DFT results

La3Pb3Ru2 (space group C2/m, monoclinic)
functional: r²SCAN
ΔHf: -0.6 eV per atom

Al4Sb2SeSn (space group I-42m, tetragonal)
functional: GGA-PBEsol
incompressibility: 52 GPa

HfInRhRu (space group P42/mmc, tetragonal)
functional: DFT-LDA
remark: doubtful: it includes the strain energy of another functional's geometry
energy per atom referenced to the F-43m atomic arrangement: -2.949 meV/atom

S2Se6Sn3Ta (space group P3m1, trigonal)
functional: N12
remark: doubtful: it includes the strain energy of another functional's geometry
ΔHf: -0.4 eV per atom

Sb2Se3 (space group R-3m, rhombohedral), at 2 GPa
functional: r²SCAN
volume per atom: 24 Å^3/atom
lab value: Sb2Se3 (Pnma) at ambient pressure: volume = 26.92 Å³/atom (diffraction)

cyclododecasulfur (S), +1.5% (001) biaxial strain
functional: r2SCANh
computed minimum vertical band gap: 3.269 eV

O6ScTaZr (space group P-31c, trigonal), with the lattice vectors of ScTiTaO6
functional: HLE17
hole effective mass mh* harmonically averaged over directions: 1.341 m_e

Al2AsGa2N2P (space group Amm2, orthorhombic), Amm2 ordered phase, 67% dissimilar pairs
functional: WC
remark: doubtful: it includes the strain energy of another functional's geometry
energy per atom referenced to the Cm atomic arrangement: -2.431 meV/atom

Al3Co2 (space group P-3m1, trigonal)
functional: PBEsol+SOC
density of electronic states g(E) within roughly 0.2 eV on either side of the Fermi level: 0.783 states/eV per atom

AgGa3Y2Zn4 (space group P-4m2, tetragonal)
functional: HSE
incompressibility: 81 GPa

Al4Co5Ta (space group P4/mmm, tetragonal), at 12 GPa
functional: GGA-PBEsol
volume per atom: 11 Å^3/atom

HgPb2Se4Zn (space group Pm, monoclinic)
functional: r²SCAN
volume per atom: 32 Å^3/atom

Al2CCe2Ru2 (space group C2/m, monoclinic), -0.5% axial strain in the [100] direction
functional: SevenNet-0 (machine-learned potential)
energy relative to the unstrained structure: 0.110 meV/atom
uniaxial normal stress (compression negative): -0.368 GPa

FeMnPtTi (space group Pmmm, orthorhombic)
functional: MVS
remark: doubtful
density of electronic states g(E) within roughly 0.2 eV on either side of the Fermi level: 0.535 states/eV per atom
average electron speed at the Fermi level: 2.942 10⁵ m/s
spin polarisation of the electronic states near the Fermi level: -78.60 %
maximum site-projected spin moment: 3.437 μB

PdPt2SbTe (space group P21/m, monoclinic)
functional: PET-OMat-S (machine-learned potential)
Voigt–Reuss–Hill shear modulus: 21.07 GPa
E_Hill: 58.10 GPa
Poisson's ratio (Hill): 0.379
vL (polycrystal): 3.022 km/s
transverse wave speed cT in a polycrystalline solid: 1.336 km/s
Debye temperature ΘD from the average sound velocity: 162.8 K

CH3N3O2Se (space group P-1, triclinic), +0.8% (010) biaxial strain
functional: r2SCAN+D3(BJ)
energy relative to the unstrained structure: 0.101 meV/atom
average in-plane stress (tensile positive): 0.187 GPa

Ba3V2O3S4 (space group P63)
functional: r²SCAN
volume per atom: 22 Å^3/atom
lab value: volume = 22.12 Å³/atom (293 K, diffraction)

CoGeSn2Sr (space group I4mm, tetragonal)
functional: PET-OMat-S (machine-learned potential)
remark: without LO-TO splitting
highest phonon wavenumber at q = 0 (without LO–TO splitting): 263 cm^-1

Ba2INaO6 (space group Fm-3m, cubic)
functional: WC
computed minimum vertical band gap: 2.330 eV

Ag2InAsS4 (space group I-4)
functional: SevenNet-0+D3(BJ) (machine-learned potential)
ΔHf: -0.2 eV per atom

CdHg3Te4 (space group I-42m, tetragonal), +1% (100) biaxial strain
functional: HISS+SOC
computed minimum vertical band gap: 0.292 eV
energy relative to the unstrained structure: 1.339 meV/atom
average in-plane stress (tensile positive): 0.560 GPa

AgAlMgSe3 (space group Cm, monoclinic), -1% axial strain in the [010] direction
functional: r²SCAN
hole effective mass mh* harmonically averaged over directions: 0.943 m_e
energy relative to the unstrained structure: 0.448 meV/atom
uniaxial normal stress (compression negative): -0.564 GPa

AsGeRu2Sr (space group Fmm2, orthorhombic), Fmm2 ordering
functional: PET-OMAD-S (machine-learned potential)
incompressibility: 94 GPa

BaCuSi2 (space group Cmcm, orthorhombic)
functional: vdW-DF-cx
density of electronic states g(E) within roughly 0.2 eV on either side of the Fermi level: 0.448 states/eV per atom